DFT results

At the PBE level, RuOs (space group Cmmm) shows a formation energy of 0.61 eV per atom. At the PBE level, lanthanum silver oxysulfide (space group P3m1) (+2.25% shear, axes [11̄00] and [0001]) shows a mean distance to the nearest neighbour of 2.426 Å, a shortest distance from Ag to its first shell of neighbours of 2.426 Å and a longest distance from Ag to its first shell of neighbours of 2.426 Å. According to PBE, Y2O2Se (space group P-3m1) (+1% uniaxial strain along [0001]) has a mean transverse strain of -0.260 %. At the PBEsol level, a 2D slab of SnSSe (isotropic in-plane strain of +4.8%) shows a computed smallest direct gap of 1.361 eV. At the PBE level, SrIn2 (space group P63/mmc) (+2% uniaxial strain along [1-100]) shows a density of states within about 0.2 eV of the Fermi level of 0.184 states/eV per atom, an energy relative to the unstrained cell of 2.122 meV/atom and a uniaxial stress, positive in tension of 1.079 GPa. At the PET-OMAD-S (machine-learned potential) level, TaRu₃C₄ (space group Cmmm) shows a volume of 10.0 Å³ per atom. According to PBEsol, Sn₈C₅Ge₃ (space group Pm) (at 10 GPa) has a volume of 16.9 Å³ per atom. At the r2SCAN+D3(BJ) level, SrCaF4 (space group P4/mmm) shows a computed band gap of 7.41 eV. According to PET-OMat-S+D3(BJ) (machine-learned potential), In₂Ga₂AlP₅ (space group C2) (C2 atomic arrangement) has a shear modulus (Hill average) of 39.23 GPa, a Young's modulus (Hill average) of 100.3 GPa, a highest zone-centre vibration of the computed cell of 436.0 cm⁻¹, an energy relative to the Imm2 order of -1.012 meV/atom, a Poisson's ratio (Hill average) of 0.279 and a Vickers hardness (empirical estimate) of 5.924 GPa. According to PET-OMat-S (machine-learned potential), AlAgCu₂ (space group P3̄m1) has a volume of 14.3 Å³ per atom. At the PBEsol level, Sr₂HfSnO₆ (space group P4/mmm) (at 2.5 GPa) shows a lattice constant a of 5.729 Å, a lattice constant c of 4.075 Å, a density of 7.058 g/cm³, a mean distance to the nearest neighbour of 2.195 Å and a mean distance from the Hf site to its 6 nearest neighbours of 2.031 Å. According to PET-OMat-S (machine-learned potential), antiperovskite Cr₃GaN (remark: without LO-TO splitting) has a highest zone-center phonon frequency of 644 cm⁻¹. At the MACE-MPA-0 (machine-learned potential) level, Ba₃ZrSn₂O₉ (space group P4/mmm) shows a volume of 14.9 Å³ per atom. At the PBEsol level, YAlAs₂ (space group P4/mmm) (remark: without LO-TO splitting) shows a highest zone-center phonon frequency of 238 cm⁻¹. According to PBE, cubic perovskite LAO (remark: without LO-TO splitting) has a highest zone-center phonon frequency of 646 cm⁻¹. At the LAK level, HfZr₂TaSi₄ (space group Pmm2) shows a volume of 17.9 Å³ per atom. At the PBE level, Mg3ZnSe4 (space group R-3m) (+6.75% shear strain between [0001] and [1-100]) shows a computed smallest direct gap of 1.135 eV. According to SevenNet-l3i5 (machine-learned potential), cubic zirconium nitride (-1.6% [110] uniaxial strain) has a volume of 12.2 Å³ per atom. Experimentally, unstrained ZrN (Fm-3m) has a volume of 11.99 Å³/atom (diffraction). At the PBE level, ZrTaAlC (space group P-6m2) shows a density of states within about 0.4 eV of the Fermi level of 0.342 states/eV per atom. At the PBEsol level, Cs₂Mg₅Sn₃ (space group I4/mmm) shows a formation energy of -0.26 eV per atom. At the PBEsol level, MnLi (space group Pm3̄m) (at the lattice parameters of MnV) (remark: without LO-TO splitting) shows a highest zone-center phonon frequency of 486 cm⁻¹. According to GFN1-xTB (tight binding), HfSi₅N₈ (space group Pm) (under biaxial strain of +3.6% in the (001) plane) (remark: doubtful) has a mean electron effective mass of 6.03 electron masses. At the r2SCAN level, titanium (space group Fm3̄m) shows a volume of 17.3 Å³ per atom. When Ti (P63/mmc) is measured, the volume is 17.66 Å³/atom (diffraction). At the MACE-MPA-0 (machine-learned potential) level, ThRh (space group Cmcm) shows a volume of 23.4 Å³ per atom.